Simulation summary

## CaLa2Zn [P4/mmm]
PET-OMat-S (machine-learned potential) results
remark: without LO-TO splitting
highest zone-center phonon: 136 cm⁻¹

## InGeTe$_2$ [R$\bar{3}$m, #166], (0001)-plane biaxial strain: +3%
DFT-PBEsol results
remark: without LO-TO splitting
highest zone-center phonon: 139 cm⁻¹

## ScHfAl [P4/nmm, #129]
DFT-PBEsol results
remark: without LO-TO splitting
highest zone-center phonon: 274 cm⁻¹

## RbCdBiI6 [P312]
DFT (r2SCAN) results
remark: without LO-TO splitting
highest zone-center phonon: 129 cm⁻¹

## ScZrGa [P4/nmm, #129]
DFT-PBEsol results
remark: without LO-TO splitting
highest zone-center phonon: 218 cm⁻¹

## strontium aluminum niobate [I4/m, #87], uniaxial [110] strain of +2.4%
DFT (r2SCAN) results
remark: doubtful; without LO-TO splitting
highest zone-center phonon: 842 cm⁻¹

## RbPI$_6$ [C2/m, #12]
DFT-PBEsol results
remark: without LO-TO splitting
highest zone-center phonon: 233 cm⁻¹

## SrO2 [Immm]
DFT-PBEsol results
remark: without LO-TO splitting
highest zone-center phonon: 893 cm⁻¹
experimental value: SrO2 (I4/mmm): highest zone-centre phonon = 865 cm⁻¹ (powder, Raman)

## niobium monosulfide [P$\bar{6}$m2, #187], (10$\bar{1}$0)-plane biaxial strain: -2%
hybrid DFT (HSE06) results
remark: without LO-TO splitting
highest zone-center phonon: 400 cm⁻¹

## NaAgMgSiTe$_4$ [I$\bar{4}$, #82]
hybrid DFT (HSE06) results
remark: without LO-TO splitting
highest zone-center phonon: 360 cm⁻¹

## hexagonal lithium peroxide [P6$_3$/mmc, #194], (11$\bar{2}$0)-plane biaxial strain: +2%
DFT (r2SCAN) results
remark: without LO-TO splitting
highest zone-center phonon: 824 cm⁻¹
experimental value: unstrained LiO (P63/mmc): highest zone-centre phonon = 790 cm⁻¹ (powder, Raman)

## Sr$_2$PbSnO$_6$ [P2$_1$/c, #14], under 12 GPa
DFT (r2SCAN) results
remark: without LO-TO splitting
highest zone-center phonon: 756 cm⁻¹